Computed values

TaGeAs in P3212 / DFT-HSE06 / bulk modulus: 161 GPa
CdAs$_2$ in Pna2$_1$ / optB86b-vdW (remark: doubtful: it includes the strain energy of another functional's geometry) / enthalpy of formation: 0.0 eV/atom; vs experiment: CdAs2 (I4122): formation enthalpy -4.2 kcal/mol (298 K)
In$_2$GaAlSb$_3$As in P1, ε$_{biax}$ = +2% in the (001) plane, all other strains zero / DFT (LDA) / strain energy: 8.149 meV/atom / direction-averaged in-plane stress σ$_{ip}$ (positive for tension): 2.126 GPa
PdSe$_2$Br$_6$ in P$\bar{1}$, 4 GPa / HSE06+D3 / calculated minimum vertical band gap: 2.069 eV
NbP in Pnma, using the WP cell parameters / DFT-PBEsol / density of states within about 0.2 eV of the Fermi energy: 0.337 states/eV per atom
ZnAs$_2$ in I4$_1$22 / M11 / calculated band gap E$_g$: 5.7 eV; vs experiment: ZnAs2 (monoclinic, P21/c): band gap 1.05 eV (exciton optical spectroscopy)
YV2Sn2 in I4/mmm / DFT-HSE06 (remark: doubtful: the cell is unstable against strain in DFT) / elastic constant C$_{44}$: 48.29 GPa / VRH Poisson's ratio: 0.334
Mo2SSeTe2 in Pm, using the Ti2SSeTe2 cell parameters / MS-B86bl / density of states within about 0.2 eV of the Fermi energy: 0.433 states/eV per atom
BaV$_2$PdO$_8$ in P$\bar{3}$ / HISS / calculated minimum vertical band gap: 4.201 eV
SrCdCu$_4$O$_6$ in Pmm2, (001) biaxial strain, ε = +1.2% / DFT-r2SCAN / frequency of the lowest Γ-point optical mode (negative values denote imaginary frequencies): 53.07 cm⁻¹
SnPb$_3$Ge$_2$Si$_2$ in C2 / PET-OMAD-S (machine-learned potential) / polycrystalline transverse sound velocity: 1.690 km/s / θ$_D$ from elastic constants: 182.4 K
W$_3$IrPt$_2$ in P4/mmm / DFT-r2SCAN / intraband plasma frequency ω$_p$ (isotropic average): 5.703 eV / free-carrier plasma energy in the ab plane: 6.418 eV / intraband plasma energy for polarisation parallel to the c axis: 3.897 eV / directionally averaged resistivity–mean free path product: 9.098 10⁻¹⁶ Ω m² / resistivity–mean free path product in the basal plane: 7.386 10⁻¹⁶ Ω m² / ρ$_0$ × λ (∥ c): 16.96 10⁻¹⁶ Ω m²
Li$_5$NBr$_2$ in Immm, 12 GPa / DFT-PBEsol (remark: without LO-TO splitting) / highest-frequency Γ mode without LO–TO splitting: 827 cm⁻¹
Mg2Ru3In in Cmmm / BEEF-vdW / enthalpy of formation: 0.2 eV/atom
MgRuPdIn in F$\bar{4}$3m / DFT-PBEsol / enthalpy of formation: -0.3 eV/atom
Sr$_2$CdO$_3$ in Imm2, ε$_{biax}$ = +2.4% in the (001) plane, all other strains zero / DSH / calculated band gap E$_g$: 3.7 eV
TiTa$_2$Ru$_5$Al$_2$ in P4/mmm / MACE-MPA-0 (machine-learned potential) / frequency of the lowest Γ-point optical mode (negative values denote imaginary frequencies): 54.67 cm⁻¹
Sn$_2$PbSi$_5$ in Cm / DFT-HSE06 / enthalpy of formation: 0.2 eV/atom
La$_2$BCl in R$\bar{3}$m / DFT-PBEsol / density of states within about 0.2 eV of the Fermi energy: 0.898 states/eV per atom / mean Fermi velocity ⟨v$_F$⟩: 1.875 10⁵ m/s / polycrystalline shear modulus in the Voigt-Reuss-Hill approximation: 29.70 GPa / Young's modulus E in the Hill approximation: 75.75 GPa / elastic constant C$_{11}$: 108.4 GPa / elastic constant C$_{12}$: 40.67 GPa
scheelite-type CaZnF$_4$ / SevenNet-0 (machine-learned potential) / atomic volume: 13 Å3/atom; vs experiment: volume 13.00 Å³/atom (diffraction)
Ba2OPo in P4/nmm / AM05 / calculated minimum vertical band gap: 1.692 eV
Ba$_2$MgCd$_3$Ge$_4$ in C222, (001) biaxial strain, ε = -1% / DFT-r2SCAN / largest Mg–ligand distance in the first coordination shell: 2.754 Å / strain perpendicular to the (001) plane: 0.817 %
Nb$_6$IrSn in Pm$\bar{3}$ / DFT-r2SCAN / density of states within about 0.2 eV of the Fermi energy: 1.048 states/eV per atom
ZnO / DFT-r2SCAN / frequency of the lowest Γ-point optical mode (negative values denote imaginary frequencies): 92.03 cm⁻¹ / average κ$_L$ at 300 K: 48.70 W/m·K / κ$_L$ perpendicular to c at 300 K: 46.15 W/m·K / orientation-averaged phonon thermal conductivity at 300 K for isotopically pure material: 54.04 W/m·K; vs experiment: thermal conductivity 60 W/(m K) (ceramic, 298 K, 0.5% porosity), thermal conductivity 60 W/(m K) (wurtzite, in the basal plane)